Computed values

## Cu3In3SeS5 [P31m]
HSE06 results
average volume per atom: 22 A^3/atom

## Y3MgN [#221]
r2SCAN results
isotropically averaged Drude plasma energy: 1.745 eV
mean ρ0 × λ over crystal directions: 38.31 10⁻¹⁶ Ω m²
Poisson's ratio (Voigt–Reuss–Hill average): 0.222
longitudinal sound speed in the polycrystalline material: 5.737 km/s
transverse elastic wave velocity in the polycrystal: 3.428 km/s
Debye temperature derived from elastic moduli: 395.8 K

## AlZn2AuLa [#44]
PBEsol results
average volume per atom: 20 A^3/atom

## BeHgS2 [Cm]
r2SCAN results
min. optical phonon freq. at Γ (imag. as negative): 21.44 cm^-1
orientationally averaged electronic relative permittivity εr,∞: 6.718
polarization-averaged long-wavelength refractive index: 2.592

## CsAcTe2 [R-3m]
r2SCAN results
length of lattice vector a: 4.908 Å
lattice parameter c: 26.88 Å
calculated density: 5.466 g/cm3
mean nearest-neighbour distance: 3.496 Å
Cs–neighbour distance averaged over the 6 closest atoms: 3.889 Å

## Ga2AlPAs2 [#119], uniaxially strained by +2% along [100]
PBEsol results
theoretical minimum vertical band gap: 1.128 eV

## cubic Laves phase Co2Nb, uniaxially strained by +3% along [111]
LDA results
electronic density of states near the Fermi level (within about 0.2 eV): 1.556 states/eV per atom
strain energy per atom: 11.95 meV atom⁻¹
uniaxial stress (tension positive): 10.30 GPa

## InMgPt [#216]
WC results
theoretical bandgap: 0.0 eV

## NiWO4 [P-1]
r2SCAN results
remark: not the ground state; without LO-TO splitting
highest optical phonon frequency at Γ: 876 cm^-1
experiment: NiWO4 (monoclinic wolframite, P2/c): highest zone-centre phonon = 892 cm⁻¹ (single crystal, 300 K, polarized Raman scattering)

## Zn2CdBeTe4 [#160]
LDA results
theoretical bandgap: 0.9 eV

## Ba2SrGa3 [P-1]
PET-OMAD-S (machine-learned potential) results
Hill-averaged shear modulus GH: 12.69 GPa
Young's modulus E in the Hill approximation: 31.96 GPa
maximum zone-centre vibrational frequency of the computational cell: 218.0 cm^-1
energy relative to the composition-weighted average of BaGa and SrGa in their R-3m forms: -1.633 meV atom⁻¹
Poisson's ratio (Voigt–Reuss–Hill average): 0.259
longitudinal sound speed in the polycrystalline material: 2.998 km/s

## Li12Sb3As [#221]
HSE06 results
theoretical bandgap: 1.3 eV